Within r²SCAN, Mg₄Se₃S (Pm3̄m) is found to have an average volume per atom of 20 Å^3/atom.

Within PET-MAD-S 1.6 (machine-learned potential), TiSiC₂ (P3m1) is found to have an average volume per atom of 12 Å^3/atom.

Within SCC-DFTB (tight binding), hexagonal diamond silicon is found to have an average volume per atom of 20 Å^3/atom. Experimentally, Si (Fd-3m) has a volume of 20.02 Å³/atom (300 K, diffraction).

MgZn₂O₃ (magnesium zinc oxide) (I4/mmm) (-1.5% uniaxial strain along [001]) was studied in PBEsol, where its average volume per atom equals 10 Å^3/atom.

CsO3Cl (R3m) was studied in MS2, where its average volume per atom equals 20 Å^3/atom. When it is measured, the volume is 19.67 Å³/atom (298 K, diffraction).

Within PBEsol, hexagonal close-packed zinc (+1.2% uniaxial strain along [11-20]) (remark: doubtful: the k-mesh, or the interpolation on it, may be too coarse) is found to have an average volume per atom of 14 Å^3/atom. When unstrained Zn (P63/mmc) is measured, the volume is 15.21 Å³/atom (diffraction).

Be₂C (beryllium carbide) (Fm3̄m) (-0.8% uniaxial strain along [111]) was studied in rSCAN, where its average volume per atom equals 7 Å^3/atom. As measured, unstrained Be2C (Fm-3m) has a volume of 6.77 Å³/atom (diffraction).

TaV₂ Laves phase (Fd3̄m) was studied in PBE, where its average volume per atom equals 15 Å^3/atom. Experimentally, it has a volume of 15.29 Å³/atom (diffraction).